First-principles data

Zn₃Sn₃Sb₆O₁₆ (Pccm) by HSE06 → computed direct gap Eg^dir 2.44 eV
ordered RuGe₀.₇₅Si₀.₂₅ (R3) by HSE06 → computed direct gap Eg^dir 0.73 eV, computed E_gap with SO coupling 0.53 eV, mass per unit volume 9.81 g/cm3, energy above the lowest-energy combination of other phases 10 meV atom⁻¹
Na₂TiAs₂ (Ibam) by HSE06 → computed direct gap Eg^dir 0.83 eV
K₆AgPt₂(HSO₃)(SO₃)₃Cl₄ (P1) by r²SCAN → computed direct gap Eg^dir 3.08 eV
Cs₄Li₂SiAs₂Te₂ (P2/c) by HSE06 → computed direct gap Eg^dir 2.07 eV, computed E_gap with SO coupling 1.76 eV
BaB₄N₅H (P2₁/c) by HSE06 → computed direct gap Eg^dir 3.86 eV
CsGaSe₃ (R3̄) by HSE06 → computed direct gap Eg^dir 2.68 eV; vs measured: CsGaSe3 (P21/c): optical gap = 2.17 eV (at an unstated temperature, by diffuse reflectance, on a powder)
Sr₇Pt₇GaAlF₄₈ (P1) by r²SCAN0 → computed direct gap Eg^dir 5.19 eV, mass per unit volume 5.20 g/cm3, energy above the lowest-energy combination of other phases 51 meV atom⁻¹
Na₂LiSb (P6₃/mmc) by HSE06 → computed direct gap Eg^dir 1.36 eV
RaBaWO₅ (C2/m) by HSE06 → computed direct gap Eg^dir 4.38 eV
HgBeF₄ (Pmn2₁) by HSE06 → computed direct gap Eg^dir 5.05 eV, computed E_gap with SO coupling 4.11 eV
KZn(NH2)2F (Cmcm) by HSE06 → computed direct gap Eg^dir 3.95 eV, mass per unit volume 2.11 g/cm3, energy above the lowest-energy combination of other phases 184 meV atom⁻¹
Ba₁₀LaMoSn₄P₁₂ (P1) by HSE06 → computed direct gap Eg^dir 0.54 eV
CsTa₂O₅F (Pna2₁) by HSE06 → computed direct gap Eg^dir 5.49 eV
NaDyTi₂O₆ (Pmn2₁) by HSE06 (remark: 4f levels left out) → computed direct gap Eg^dir 4.14 eV
Rb₂PdH₄ (P4₂/mnm) by HSE06 → computed direct gap Eg^dir 4.33 eV, computed E_gap with SO coupling 4.29 eV
RuSn (P2₁3) by HSE06 → computed direct gap Eg^dir 0.54 eV, computed E_gap with SO coupling 0.34 eV
Be5Sb2Te4 (C2221) by HSE06 → computed direct gap Eg^dir 2.11 eV, computed E_gap with SO coupling 1.86 eV
GeVO₄ (Cmcm) by HSE06 → computed direct gap Eg^dir 3.39 eV, mass per unit volume 4.58 g/cm3, energy above the lowest-energy combination of other phases 86 meV atom⁻¹
K₂CuVS₄ (Fddd) by HSE06 → computed direct gap Eg^dir 2.19 eV
Sr₂CuScO₃Se (P4/nmm) by HSE06 → computed direct gap Eg^dir 2.78 eV, computed E_gap with SO coupling 2.70 eV; vs measured: band gap = 2.95 eV (powder, diffuse reflectance)
LaPr₂AlN₄ (Ima2) by HSE06 (remark: 4f levels left out) → computed direct gap Eg^dir 1.75 eV, computed E_gap with SO coupling 1.67 eV
orthorhombic stannous tungstate by r²SCAN → computed direct gap Eg^dir 1.58 eV; vs measured: SnWO4 (β, P213): optical gap = 2.91 eV (powder, microcubes)
LiZn₅Ta₅O₁₇(SO₄) (Cc) by r²SCANh → computed direct gap Eg^dir 4.89 eV, mass per unit volume 6.44 g/cm3, energy above the lowest-energy combination of other phases 99 meV atom⁻¹
Li₁₁Mg₆Al₁₅As₄Se₈S₂₀ (P4̄2m) by HSE06 → computed direct gap Eg^dir 3.68 eV, computed E_gap with SO coupling 3.62 eV
Tl₆Cd₂Br₃Cl₇ (Pm) by r²SCAN+rVV10 → computed direct gap Eg^dir 2.68 eV
Ba2(AsO4)Cl (Pbcm) by HSE06 → computed direct gap Eg^dir 6.15 eV
Cs2Sn2O3 (R-3m) by HSE06 → computed direct gap Eg^dir 1.69 eV, computed E_gap with SO coupling 1.61 eV
Sr5O2(AsO3)(AsO4) (P21) by HSEsol → computed direct gap Eg^dir 4.21 eV, mass per unit volume 4.59 g/cm3, energy above the lowest-energy combination of other phases 53 meV atom⁻¹
Mg₅In₄Ga₄Se₁₇ (I4̄) by HSE06 → computed direct gap Eg^dir 2.36 eV, computed E_gap with SO coupling 2.24 eV
Ca₄As₂Se (R3̄m) by HSE06 → computed direct gap Eg^dir 2.68 eV, computed E_gap with SO coupling 2.26 eV
BeHPO₄·H₂O (P1) by HSE06 → computed direct gap Eg^dir 7.82 eV